Calculated properties

magnetite (Fe3O4) (Fd-3m); RPBE; isotropic shear modulus: 50.4 GPa; isotropic Young's modulus: 137 GPa; isotropic Poisson's ratio: 0.354; elastic constant C11: 212 GPa; elastic constant C12: 128 GPa; elastic constant C13: 128 GPa; vs experimental value: shear modulus 55.5 GPa (ultrasonic interferometry in a multi-anvil press), Young's modulus 230.8 GPa (magnetite, isotropic mean value for mineral), Poisson's ratio 0.263 (cubic, polycrystal, 293 K), C11 260.5 GPa (magnetite, inverse spinel, single crystal, GHz ultrasonic interferometry), C12 106 GPa (magnetite, single crystal, 298 K)